First-principles data

CuP<sub>2</sub>PdV (P2<sub>1</sub>/m, no. 11) | r²SCAN+rVV10 | volume: 13.6 Å³ per atom
Fe<sub>2</sub>SiTi (Fm-3m, no. 225), non-spin-polarized | DFT-r2SCAN | theoretical least direct gap: 0.84 eV; vs measured: Fe2SiTi (full Heusler L2_1, Fm-3m): band gap = 0.4 eV (film, 300 K, optical absorption)
VPt2Al3 (P-3m1) | DFT-r2SCAN (remark: the magnetic order is undecided) | largest atomic moment: 2.14 μB | magnetisation: 0.02 T | size of the spin polarisation at Fermi level: 6 %
AsCa<sub>2</sub>CuGeSn (P6<sub>3</sub>mc, no. 186) | DFT-r2SCAN | density: 4.90 g/cm³ | energy above competing phases: 19 meV/atom | cohesive energy: 3.75 eV/atom | states at Fermi level: 0.01 per eV per atom
wurtzite mercuric selenide(11-20) | DFT-r2SCAN | ionization energy: 5.54 eV; vs measured: HgSe (F-43m): ionisation energy = 5.8 eV (photoelectric threshold)
Co5Si3 (P63/mcm), (10-12) surface | DFT-r2SCAN | work function: 4.77 eV
N<sub>4</sub>Y<sub>3</sub>Zr<sub>2</sub> (P-3m1, no. 164) | r²SCAN+rVV10 | magnetic moment: 0.00 μB per atom
Al<sub>3</sub>HO<sub>5</sub> (Cc, no. 9) | DFT-r2SCAN | bulk modulus: 226 GPa
BiNbO<sub>5</sub> (P3<sub>1</sub>, no. 144) | r²SCAN+rVV10 (remark: the magnetic order is undecided) | largest atomic moment: 0.58 μB | magnetisation: 0.04 T | lead of parallel spins over the best other order: 0.0 meV per magnetic atom
Cr<sub>3</sub>CsO<sub>8</sub> (P-3, no. 147) | r²SCAN+U | volume: 16.4 Å³ per atom; vs measured: Cr3CsO8 (Pnma): volume = 15.12 Å³/atom (diffraction)
B2 cesium auride | r²SCANh | volume: 39.5 Å³ per atom; vs measured: volume = 38.60 Å³/atom (293 K, diffraction)
AgHfO<sub>5</sub>V (P-3, no. 147), non-spin-polarized | r²SCAN+U | formation energy: -2.47 eV per atom
FeSn<sub>4</sub>Y<sub>2</sub> (Amm2, no. 38) | DFT-r2SCAN | bulk modulus: 67 GPa
C<sub>5</sub>Mn<sub>12</sub>Ti<sub>12</sub> (F-43m, no. 216), double counting: fixed, bands: pbesol, kelvin: 600 | PBEsol+DMFT at 600 K with a fixed double counting, paramagnetic | paramagnet's gap by DMFT: 0.0 eV | mass enhancement by DMFT: 2.67 | electronic heat capacity coefficient γ by DMFT, per formula unit: 219.3 mJ/(mol K²) | paramagnet's largest lasting local moment along one axis by DMFT: 1.74 μB | largest instantaneous local moment along one axis by DMFT: 2.68 μB
L10 NiPt (P4/mmm) | OFR2 | formation energy: -0.10 eV per atom; vs measured: Pt0.5Ni0.5 (alloy, Fm-3m): formation enthalpy = -9.264 kJ/mol (298 K, solid solution, from solid Pt and Ni)
AuHg<sub>2</sub>Rh<sub>3</sub>Y<sub>2</sub> (Pm, no. 6) | r²SCAN+rVV10 | magnetic moment: 0.00 μB per atom
CuAlSi2N4 (I-4) | DFT-r2SCAN | bulk modulus: 236 GPa
MgInSiN3 (Pna21) | DFT-r2SCAN | formation energy: -0.92 eV per atom
Hf<sub>3</sub>N<sub>6</sub>W (P222<sub>1</sub>, no. 17) | DFT-r2SCAN | volume: 12.3 Å³ per atom
HfO<sub>7</sub>Ta<sub>2</sub> (C2/c, no. 15) | DFT-r2SCAN | formation energy: -3.29 eV per atom
Hf2GaN (P63/mmc) | DFT-r2SCAN | theoretical band gap: 0.00 eV
O<sub>6</sub>ReTi<sub>2</sub> (P2<sub>1</sub>/c, no. 14) | DFT-r2SCAN | volume: 10.6 Å³ per atom
As<sub>3</sub>Fe<sub>4</sub>Si (P6<sub>3</sub>/mmc, no. 194) | DFT-r2SCAN | bulk modulus: 113 GPa
Mn<sub>4</sub>OsTc<sub>3</sub> (Pm, no. 6) | DFT-r2SCAN | shear modulus: 65 GPa | Young's modulus: 174 GPa
Al<sub>3</sub>MnRu<sub>2</sub>(0001) (P-3m1, no. 164) | DFT-r2SCAN | work function: 4.15 eV
SbSe<sub>4</sub>Y (C2/m, no. 12) | r²SCAN+rVV10 | volume: 27.0 Å³ per atom
AlBe<sub>8</sub>Mn<sub>18</sub>Si<sub>27</sub>(001) (P4mm, no. 99), non-spin-polarized | DFT-r2SCAN | surface energy: 2.54 J/m²
AsFeNbNi (Cmcm, no. 63) | r²SCAN+rVV10 | volume: 14.2 Å³ per atom
Mg2CdTe3 (Cc) | r²SCAN+rVV10 | volume: 33.8 Å³ per atom
CdCs<sub>2</sub>I<sub>6</sub>Sr(101) (I4/m, no. 87) | r²SCAN+rVV10 | surface energy: 0.25 J/m²
AsCuSeTh (Pnma, no. 62) | DFT-r2SCAN | volume: 22.9 Å³ per atom
SiTeS (Cc) | r²SCAN+rVV10 | density: 3.73 g/cm³ | energy above competing phases: 48 meV/atom | cohesive energy: 3.84 eV/atom